crystal; space group; case; theory; remark; result; lab value
orthorhombic Br3 Cs1 K2; No. 71; -; r2SCAN; -; "lattice parameter a 4.804 Å; cell parameter along the b axis 6.941 Å; unit-cell edge length c 14.60 Å; mass per unit volume 3.075 g/cc; average nearest-neighbor distance 3.327 Å; minimum first-shell distance around Br 3.272 Å"; -
NaAgYInI6; R3; -; HSE06; -; "lattice parameter a 7.923 Å; unit-cell edge length c 22.43 Å; mass per unit volume 4.478 g/cc; average nearest-neighbor distance 3.101 Å; minimum first-shell distance around I 3.038 Å; longest center-to-vertex distance in the I coordination polyhedron 3.555 Å"; -
rocksalt SnAs; -; at 1 GPa; PBEsol; -; "lattice parameter a 5.690 Å; mass per unit volume 6.980 g/cc; average nearest-neighbor distance 2.845 Å; minimum first-shell distance around As 2.845 Å; longest center-to-vertex distance in the As coordination polyhedron 2.845 Å; ΔV/V -1.315 %"; SnAs (cubic, Fm-3m) at ambient pressure: a = 5.692 Å
orthorhombic Br1 H4 I1 Li2 O2; No. 25; -; r2SCAN; -; "lattice parameter a 4.211 Å; cell parameter along the b axis 6.192 Å; unit-cell edge length c 5.458 Å; mass per unit volume 2.995 g/cc; average nearest-neighbor distance 1.501 Å; mean nearest-neighbour (NN) distance of lithium for a coordination number of 2 2.041 Å"; -
trigonal In2 Rh2 Sn1; No. 164; -; r2SCAN; -; "lattice parameter a 4.456 Å; unit-cell edge length c 5.559 Å; mass per unit volume 9.628 g/cc; average nearest-neighbor distance 2.719 Å"; -
hexagonal Br2 H1 Y1; No. 194; +2.4% (0001) biaxial strain; r2SCAN+D3(BJ); -; "lattice parameter a 3.908 Å; unit-cell edge length c 13.88 Å; mass per unit volume 4.517 g/cc; average nearest-neighbor distance 2.597 Å; minimum first-shell distance around Br 2.937 Å; longest center-to-vertex distance in the Br coordination polyhedron 2.937 Å"; -
monoclinic Ag2 Ge1 Hg1 S2 Te2; No. 5; uniaxial strain ∥ [010]: -1.5%; r2SCAN; -; "lattice parameter a 13.48 Å; cell parameter along the b axis 5.884 Å; unit-cell edge length c 6.000 Å; mass per unit volume 6.207 g/cc; average nearest-neighbor distance 2.461 Å; minimum first-shell distance around Te 2.616 Å"; -
monoclinic Cs1 Cu1 Te1; No. 11; -; HSE06; -; "lattice parameter a 5.830 Å; cell parameter along the b axis 16.64 Å; unit-cell edge length c 5.427 Å; mass per unit volume 4.089 g/cc; average nearest-neighbor distance 2.945 Å; mean nearest-neighbour (NN) distance of tellurium for a coordination number of 2 2.459 Å"; -
trigonal Ge2 Pb1 Sn1 Te6; No. 149; -1% (0001) biaxial strain; r2SCAN+rVV10; -; "lattice parameter a 7.159 Å; unit-cell edge length c 7.396 Å; mass per unit volume 6.256 g/cc; average nearest-neighbor distance 2.653 Å; minimum first-shell distance around Te 2.576 Å; longest center-to-vertex distance in the Te coordination polyhedron 2.576 Å"; -
triclinic As4 O1 S3; No. 1; -; r2SCAN+D3(BJ); -; "lattice parameter a 5.498 Å; cell parameter along the b axis 5.518 Å; unit-cell edge length c 6.566 Å; mass per unit volume 3.832 g/cc; average nearest-neighbor distance 2.109 Å; minimum first-shell distance around S 2.251 Å"; -
orthorhombic B1 Fe1; No. 63; -; r2SCAN; -; "lattice parameter a 2.904 Å; cell parameter along the b axis 7.593 Å; unit-cell edge length c 2.922 Å; mass per unit volume 6.871 g/cc; average nearest-neighbor distance 1.961 Å"; "a = 2.951, b = 7.564, c = 2.953 Å (powder, X-ray diffraction, on the paper's own axes); B1 Fe1 (Pnma): density 6.75 g/cm³"
AgHg2GaSe4; I-42m; -; r2SCAN; -; "lattice parameter a 6.093 Å; unit-cell edge length c 11.71 Å; mass per unit volume 6.837 g/cc; average nearest-neighbor distance 2.517 Å; mean nearest-neighbour (NN) distance of selenium for a coordination number of 4 2.608 Å"; -
CsGeH3; R3m; -; PBEsol; -; "lattice parameter a 6.389 Å; unit-cell edge length c 7.746 Å; mass per unit volume 3.793 g/cc; average nearest-neighbor distance 1.932 Å"; -
orthorhombic Mg2 O4 Ti1; No. 55; -; PBEsol; -; "lattice parameter a 5.102 Å; cell parameter along the b axis 9.505 Å; unit-cell edge length c 2.936 Å; mass per unit volume 3.743 g/cc; average nearest-neighbor distance 1.982 Å"; Mg2 O4 Ti1 (spinel, Fd-3m): density 3.53 g/cm³ (X-ray density)
rhombohedral Au1 Ga1 O2; No. 166; at 10 GPa; HSE06; -; "lattice parameter a 2.950 Å; unit-cell edge length c 18.20 Å; mass per unit volume 10.85 g/cc; average nearest-neighbor distance 1.988 Å; minimum first-shell distance around O 1.967 Å; longest center-to-vertex distance in the O coordination polyhedron 2.050 Å"; -
rhombohedral Al1 B4 N5; No. 160; at 10 GPa; r2SCAN; -; "lattice parameter a 2.645 Å; unit-cell edge length c 32.58 Å; mass per unit volume 3.540 g/cc; average nearest-neighbor distance 1.557 Å; minimum first-shell distance around B 1.516 Å; longest center-to-vertex distance in the B coordination polyhedron 1.614 Å"; -
trigonal As1 In4 P2 Sb1; No. 156; at 1 GPa; r2SCAN; -; "lattice parameter a 4.289 Å; unit-cell edge length c 14.16 Å; mass per unit volume 5.283 g/cc; average nearest-neighbor distance 2.601 Å; minimum first-shell distance around Sb 2.731 Å; longest center-to-vertex distance in the Sb coordination polyhedron 2.815 Å"; -
rutile VO2; -; -; r2SCAN; -; "lattice parameter a 4.540 Å; unit-cell edge length c 2.831 Å; mass per unit volume 4.721 g/cc; average nearest-neighbor distance 1.910 Å"; a = 4.54 Å (rutile, X-ray diffraction), density 4.65 g/cm³ (C4 (rutile type))
monoclinic Al1 In2 Mg1 Sr2; No. 8; uniaxial strain ∥ [010]: +1.5%; r2SCAN; -; "lattice parameter a 11.71 Å; cell parameter along the b axis 5.027 Å; unit-cell edge length c 8.137 Å; mass per unit volume 4.335 g/cc; average nearest-neighbor distance 3.065 Å; minimum first-shell distance around Sr 3.426 Å"; -
trigonal Al2 As1 In4 Sb5; No. 156; -; r2SCAN; -; "lattice parameter a 4.496 Å; unit-cell edge length c 22.00 Å; mass per unit volume 5.161 g/cc; average nearest-neighbor distance 2.707 Å; minimum first-shell distance around As 2.643 Å; longest center-to-vertex distance in the As coordination polyhedron 2.714 Å"; -
monoclinic As1 B2 Ga2 N2 Sb1; No. 8; -; r2SCAN; -; "lattice parameter a 12.73 Å; cell parameter along the b axis 3.356 Å; unit-cell edge length c 5.846 Å; mass per unit volume 5.767 g/cc; average nearest-neighbor distance 1.830 Å; β angle of the conventional unit cell 117.2 °"; -
rhombohedral S1 Se5 Sn3; No. 146; -; r2SCAN+D3(BJ); -; "lattice parameter a 6.576 Å; unit-cell edge length c 18.58 Å; mass per unit volume 5.605 g/cc; average nearest-neighbor distance 2.654 Å; minimum first-shell distance around Se 2.693 Å; longest center-to-vertex distance in the Se coordination polyhedron 2.715 Å"; -
monoclinic Ge3 Si2 Sn1; No. 8; +2% (001) biaxial strain; r2SCAN; -; "lattice parameter a 13.70 Å; cell parameter along the b axis 4.133 Å; unit-cell edge length c 5.691 Å; mass per unit volume 4.483 g/cc; average nearest-neighbor distance 2.451 Å; minimum first-shell distance around Sn 2.611 Å"; -
orthorhombic ordered AlP0.75Sb0.25; No. 38; uniaxial strain ∥ [100]: +2%; PBEsol; -; "lattice parameter a 4.062 Å; cell parameter along the b axis 7.976 Å; unit-cell edge length c 11.16 Å; mass per unit volume 2.963 g/cc; average nearest-neighbor distance 2.407 Å; minimum first-shell distance around Sb 2.565 Å"; -
B20 OsSi; -; -; r2SCAN; -; "lattice parameter a 4.764 Å; mass per unit volume 13.41 g/cc; average nearest-neighbor distance 2.376 Å"; a = 4.729 Å (cubic FeSi type, 300 K), density 13.71 g/cm³ (FeSi type)
orthorhombic Au4 Rb4 S1 Se2 Te1; No. 44; -; r2SCAN; -; "lattice parameter a 6.896 Å; cell parameter along the b axis 14.01 Å; unit-cell edge length c 8.365 Å; mass per unit volume 5.947 g/cc; average nearest-neighbor distance 2.772 Å; minimum first-shell distance around Te 2.591 Å"; -
rhombohedral ordered Mg0.5Cd0.5O; No. 166; +1% (0001) biaxial strain; r2SCAN; -; "lattice parameter a 3.172 Å; unit-cell edge length c 15.65 Å; mass per unit volume 6.166 g/cc; average nearest-neighbor distance 2.203 Å; minimum first-shell distance around O 2.154 Å; longest center-to-vertex distance in the O coordination polyhedron 2.350 Å"; -
α-Bi2SeO5; No. 39; +0.8% (100) biaxial strain; r2SCAN+D3(BJ); -; "lattice parameter a 11.28 Å; cell parameter along the b axis 16.40 Å; unit-cell edge length c 5.524 Å; mass per unit volume 7.499 g/cc; average nearest-neighbor distance 1.929 Å; minimum first-shell distance around O 1.694 Å"; Bi2SeO5 (Aem2): a = 11.425, b = 16.244, c = 5.487 Å (293 K, diffraction, on the paper's own axes)
hexagonal Co2 Ir3 Ti3; No. 189; uniaxial strain ∥ [0001]: -2.4%; r2SCAN; -; "lattice parameter a 6.629 Å; unit-cell edge length c 2.837 Å; mass per unit volume 12.89 g/cc; average nearest-neighbor distance 2.508 Å; minimum first-shell distance around Ir 2.590 Å; longest center-to-vertex distance in the Ir coordination polyhedron 2.837 Å"; -
orthorhombic Ga1 In1 N5 Sc3; No. 44; -; r2SCAN; -; "lattice parameter a 3.163 Å; cell parameter along the b axis 4.525 Å; unit-cell edge length c 15.77 Å; mass per unit volume 5.732 g/cc; average nearest-neighbor distance 2.202 Å"; -
Ga2Al3N5; R3m; at 4 GPa; r2SCAN; -; "lattice parameter a 3.108 Å; unit-cell edge length c 38.07 Å; mass per unit volume 4.543 g/cc; average nearest-neighbor distance 1.887 Å; minimum first-shell distance around Al 1.870 Å; longest center-to-vertex distance in the Al coordination polyhedron 1.895 Å"; -
cubic Al1 Co1 Mn2; No. 216; -; r2SCAN; doubtful: the run may have ended in a false, metastable or unconverged electronic or spin state; "lattice parameter a 5.906 Å; mass per unit volume 6.311 g/cc; average nearest-neighbor distance 2.558 Å; minimum first-shell distance around Mn 2.558 Å; longest center-to-vertex distance in the Mn coordination polyhedron 2.558 Å"; a = 5.798 Å (polycrystal, powder X-ray diffraction)